{"formula": "B-type Lu2O3", "xc": "r2SCAN+rVV10", "formation enthalpy [eV/atom]": -3.89, "lab value": "Lu2O3 (Ia-3): formation enthalpy -1877 kJ/mol, or -3.891 eV/atom (powder, 298.15 K, assessed combustion calorimetry)"}
{"formula": "La2PdPtBi2", "sg": "R3m", "xc": "HSE06 hybrid DFT", "volume [Å³/atom]": 27.5}
{"formula": "RuMgF6", "sg": "No. 148", "xc": "r2SCAN meta-GGA", "formation enthalpy [eV/atom]": -2.68}
{"formula": "K3SeS2", "sg": "No. 71", "xc": "r2SCAN+rVV10", "net magnetization [Bohr magnetons per atom]": 0.00}
{"formula": "LaMnSiH", "sg": "P4/nmm", "xc": "r2SCAN meta-GGA", "volume [Å³/atom]": 17.3}
{"formula": "IrOsLaB2", "sg": "No. 43", "xc": "r2SCAN meta-GGA", "bulk modulus [GPa]": 198}
{"formula": "PbS", "sg": "No. 6", "xc": "DFT (PBE)", "formation enthalpy [eV/atom]": -0.39, "lab value": "PbS (Fm-3m): formation enthalpy -100.4 kJ/mol (298 K)"}
{"formula": "Nb2CO", "sg": "No. 166", "xc": "DFT (PBE)", "bulk modulus [GPa]": 234}